crystal & space group & case & experiment & method & remark & result \\
\hline
TiSiC$_{2}$ & R3m, no. 160 & neutral Ti self-interstitial ($\mathrm{Ti_{i}}$), supercell size: 28 atoms & - & PBE & - & maximum host-atom displacement 0.878 angstrom \\
ordered Ga$_{0.5}$Al$_{0.5}$P & R3m, no. 160 & (11$\bar{2}$0) surface plane, 7.8 Å thick & - & PBE & - & IP 5.59 eV \\
2H AlCu$_{3}$ martensite & - & (100) surface plane, 8.3 Å thick & - & PBEsol & - & vacuum work function 4.88 eV \\
GaIn$_{2}$Sb$_{3}$Te$_{9}$ & - & free-standing 2D crystal & - & LDA & doubtful & IP 4.93 eV \\
tetragonal perovskite TiPbO$_{3}$ & - & - & volume = 12.66 Å³/atom (90 K, diffraction) & PBE & - & volume per atom 14.1 Å3/atom \\
cobalt nickel silicide Co$_{3}$NiSi$_{8}$ & Cmmm, no. 65 & neutral Si vacancy (VSi) (next to 3 Co and 1 Ni), supercell size: 24 atoms & - & PBEsol & - & mean outward relaxation of the nearest neighbours around the defect 0.001 angstrom; maximum host-atom displacement 0.025 angstrom \\
Hf$_{2}$CN & P4/mmm, no. 123 & - & - & PBEsol & - & density of states within about 0.4 eV of the Fermi energy 0.228 states/eV per atom \\
Bi$_{3}$SbTe$_{6}$ & Pm, no. 6 & - & - & HSE06@PBE & - & calculated bandgap energy 0.46 eV \\
CuAl2-type NiZr$_{2}$ & - & - & - & WC & - & density of states within about 0.4 eV of the Fermi energy 1.187 states/eV per atom \\
Si$_{6}$C$_{5}$Ge & Pmm2, no. 25 & In-for-Si substitution (InSi) (site 1 of 4), substitution level 1/24 & - & PBEsol & - & ΔE$_{sub}$ 1.93 eV \\
intermetallic NaYBi & I4/mmm, no. 139 & - & - & PBE & - & frequency of the lowest Γ-point optical mode (negative values denote imaginary frequencies) 45.11 cm-1 \\
TiHf$_{2}$Si$_{3}$C$_{6}$ & P31m, no. 157 & - & - & PW91 & doubtful: it includes the strain energy of another functional's geometry & formation energy referenced to the P3m1 phases of HfSiC$_{2}$ and TiSiC$_{2}$ -4.895 meV/atom \\
AgCu2Sn & P21/m & (010) surface, 6.5 Å film & - & LDA & - & density of states within about 0.2 eV of the Fermi energy 0.314 states/eV per atom \\
intermetallic Ag$_{3}$Li$_{2}$Cd & P$\bar{3}$m1, no. 164 & - & - & PBE+D3(BJ) & - & density of states within about 0.4 eV of the Fermi energy 0.291 states/eV per atom \\
Sc3Al2N5 & Immm & (001) surface, 15.2 Å film & - & PBEsol & - & IP 3.11 eV \\
MgCdSnSiO6 & R3 & neutral Cd-on-Sn antisite, 70-atom cell, from the pure elements & - & LDA & doubtful: it includes the strain energy of another functional's geometry & E$_{form}$ 4.88 eV \\
B32 AlLi & - & (110) surface plane, 6.7 Å thick & - & LDA & - & density of states within about 0.2 eV of the Fermi energy 0.261 states/eV per atom \\
osmium selenide OsSe$_{2}$ & Pa$\bar{3}$, no. 205 & S-for-Se substitution (SSe), substitution level 1/16 & - & r2SCAN & doubtful: it includes the strain energy of another functional's geometry & ΔE$_{sub}$ -0.15 eV \\
yttrium aluminum nitride YAl$_{7}$N$_{8}$ & Cmmm, no. 65 & C-for-N substitution (CN) (site 2 of 3), 12.5% C doping & - & PBE & doubtful: the moment doesn't fit the electron count, so bands are partly filled on this k-mesh & total spin moment m$_{s}$ of the cell 0.544 μB; largest local magnetic moment (spin contribution) 0.171 μB \\
In5P4As & I-4m2 & (100) surface, 6.4 Å film & - & revPBE+D3(BJ) & - & IP 5.04 eV \\
intermetallic Co$_{3}$Au & Pm$\bar{3}$m, no. 221 & - & - & PBE & - & density of states within about 0.4 eV of the Fermi energy 1.139 states/eV per atom; spin polarization ratio near the Fermi energy -74.70 %; G$_{Hill}$ 91.11 GPa; E$_{Hill}$ 233.9 GPa; ω$_{max}$(Γ) of the simulation cell 223.1 cm-1; largest local magnetic moment (spin contribution) 1.754 μB \\
ordered CdSe$_{0.25}$S$_{0.75}$ & P$\bar{4}$3m, no. 215 & - & - & r2SCAN & - & bulk modulus K 58 GPa \\
rock-salt ZrN & Fm$\bar{3}$m, no. 225 & - & volume = 11.99 Å³/atom (diffraction) & r2SCAN & - & volume per atom 12.1 Å3/atom \\
NiGe & - & (100) film, about 8 Å thick, with Al for the outermost Ge & - & PBE & - & vacuum work function 4.01 eV \\